Calculated properties

We ran LDA on Ba3O9SrTa2 (P-3m1, no. 164) and found that its E_f is -3.35 eV atom⁻¹.
We ran PBEsol on Sn5C (P3m1) (remark: without LO-TO splitting) and found that its ω_max(Γ) is 512 cm^-1.
When Ta3Te (Pm-3n, no. 223) is calculated with LDA, the bulk elastic modulus is 203 GPa.
We ran PBEsol on Sr2Sn4Te5S (C2/m) and found that its atomic volume is 31.6 Å3/atom.
We ran r²SCAN on AgLiMgSe3SiTe (P1, no. 1) and found that its E_f is -0.78 eV atom⁻¹.
We ran optPBE-vdW on Si11C (P3m1) and found that its E_f is 0.17 eV atom⁻¹.
We ran PBEsol on Zn2GeSiSbP3 (P1) and found that its bulk elastic modulus is 77 GPa.
We ran rev-vdW-DF2 on S2Sc2Se (Immm, no. 71) and found that its electron effective mass is 0.44 m_e.
When cassiterite (tin dioxide) (at 4.5 GPa) is calculated with HSE06, the theoretical direct gap Eg,dir is 3.166 eV. When SnO2 (P42/mnm) at ambient pressure is measured, the band gap is 3.6 eV (bulk).
When Mo2RuTi (Immm, no. 71) is calculated with SOGGA, the N(E) within ~0.2 eV of EF is 0.642 states/eV per atom and the average Fermi velocity is 5.595 10⁵ m/s.
When Ba3InO (Pm-3m) is calculated with TM, the atomic volume is 32.5 Å3/atom.
When K3Na6As2P (Immm) is calculated with HSE06 (remark: without LO-TO splitting), the ω_max(Γ) is 207 cm^-1.
We ran rVV10 on bcc sodium (-2.25% biaxial strain in the (111) plane) and found that its N(E) within ~0.2 eV of EF is 0.436 states/eV per atom, its average Fermi velocity is 10.96 10⁵ m/s, its isotropically averaged Drude plasma energy is 6.262 eV, its intraband plasma energy for polarisation parallel to the basal plane is 6.265 eV, its intraband plasma energy for polarisation parallel to the c axis is 6.257 eV and its product of resistivity and electron mean free path, averaged over directions is 13.28 10⁻¹⁶ Ω m². Experiment gives unstrained Na (Im-3m) a plasma energy of 5.7 eV (by fitting optical data) and a plasma energy of 5.91 eV (from optical plasma edge, core polarisation neglected). Experiment gives unstrained Na (bcc, Im-3m) a plasma energy of 5.71 eV (optical).
When Al3AsIn3Sb5 (P3m1, no. 156) is calculated with r²SCAN, the theoretical band-gap energy is 0.19 eV.
When Ba2In3Sn (Cm, no. 8) (on the lattice of Sr2In3Sn) is calculated with HSE06, the N(E) within ~0.2 eV of EF is 0.337 states/eV per atom.
We ran LDA on Cu4S4Zr (I-42m, no. 121) and found that its E_f is -0.72 eV atom⁻¹.
When C49 TiSi2 (Cmcm) (+2% biaxial strain in the (100) plane) is calculated with PBEsol, the N(E) within ~0.2 eV of EF is 0.269 states/eV per atom, the E_strain is 9.065 meV per atom and the mean biaxial stress (tension positive) is 5.101 GPa.
When AlH5K2 (P4/mmm, no. 123) is calculated with RPA@r²SCAN, the E_f is -0.32 eV atom⁻¹.
We ran r²SCAN+D4 on F4O4P3Sb (P1, no. 1) (remark: doubtful) and found that its hole eff. mass (directional harmonic avg.) is 2.073 m_e.
We ran r²SCAN on Mn3Nb2Ta (P4/mmm, no. 123) (remark: without LO-TO splitting) and found that its ω_max(Γ) is 311 cm^-1.
We ran PBEsol on Ba2InOSr (P4/mmm, no. 123) and found that its resistivity–mean free path product in the basal plane is 23.79 10⁻¹⁶ Ω m², its (ρλ)_c is 17.96 10⁻¹⁶ Ω m², its Voigt-Reuss-Hill Poisson ratio ν_VRH is 0.256, its polycrystalline longitudinal sound velocity is 3.529 km/s, its shear sound speed (polycrystalline) is 2.021 km/s and its θD from the mean sound velocity is 214.4 K.
We ran PBEsol on CaCuZn2 (R3m, no. 160) and found that its product of resistivity and electron mean free path, averaged over directions is 9.950 10⁻¹⁶ Ω m², its resistivity–mean free path product in the basal plane is 8.306 10⁻¹⁶ Ω m², its (ρλ)_c is 16.48 10⁻¹⁶ Ω m², its Voigt-Reuss-Hill Poisson ratio ν_VRH is 0.286, its polycrystalline longitudinal sound velocity is 4.256 km/s and its shear sound speed (polycrystalline) is 2.332 km/s.
When M-YTaO4 (C2/c) is calculated with r²SCAN, the bulk elastic modulus is 164 GPa.
When Ge3HfN8Si2 (R3m, no. 160) is calculated with PET-OMat-S (machine-learned potential), the min. optical phonon freq. at Γ (imag. as negative) is 131.9 cm^-1, the average lattice thermal conductivity at 300 K is 7.962 W m⁻¹ K⁻¹, the lattice thermal conductivity perpendicular to the c axis at 300 K is 7.898 W m⁻¹ K⁻¹, the c-axis lattice thermal conductivity at 300 K is 8.091 W m⁻¹ K⁻¹ and the isotropic average of the lattice thermal conductivity tensor at 300 K in the absence of isotopic disorder is 8.071 W m⁻¹ K⁻¹.
When Ag2GeS3 (Cmc2_1, no. 36) is calculated with PBEsol, the E_f is -0.24 eV atom⁻¹. Measurements on it find a formation enthalpy of -198 kJ/mol, or -0.342 eV/atom (298 K, EMF).
When Sc3SnZn2 (P4/mmm, no. 123) is calculated with r²SCAN+SOC, the N(E) within ~0.2 eV of EF is 0.605 states/eV per atom.
We ran HSE06 on Sr2Mg2SiGe (P4mm) (-0.75% uniaxial strain along [110]) and found that its E_strain is 0.375 meV per atom and its σ_uniaxial (tensile > 0) is -0.624 GPa.
When Ni2O5S7Ta4 (Amm2, no. 38) is calculated with MACE-MPA-0 (machine-learned potential), the Hill-averaged shear modulus GH is 18.29 GPa, the E_Hill is 48.20 GPa, the highest zone-center phonon frequency of the computed cell is 836.5 cm^-1, the Voigt-Reuss-Hill Poisson ratio ν_VRH is 0.317, the polycrystalline longitudinal sound velocity is 3.603 km/s and the shear sound speed (polycrystalline) is 1.864 km/s.
We ran r²SCAN on B2Cu2SSe3 (C2, no. 5) and found that its one-third of the trace of the high-frequency dielectric tensor is 8.607 and its static refractive index n(0) averaged over directions is 2.934.
We ran PBEsol on BaF4Pb (P4/mmm, no. 123) and found that its a is 4.253 Å, its c lattice constant is 6.005 Å, its mass density is 6.430 g/cm³ and its mean nearest-neighbor separation is 2.583 Å.
We ran PBEsol on FGaMoO4 (P4/nmm, no. 129) (at 4 GPa) (remark: without LO-TO splitting) and found that its ω_max(Γ) is 999 cm^-1.
When Ba3Al2WO9 (P-3m1) is calculated with PET-OMat-S+D3(BJ) (machine-learned potential), the bulk elastic modulus is 141 GPa.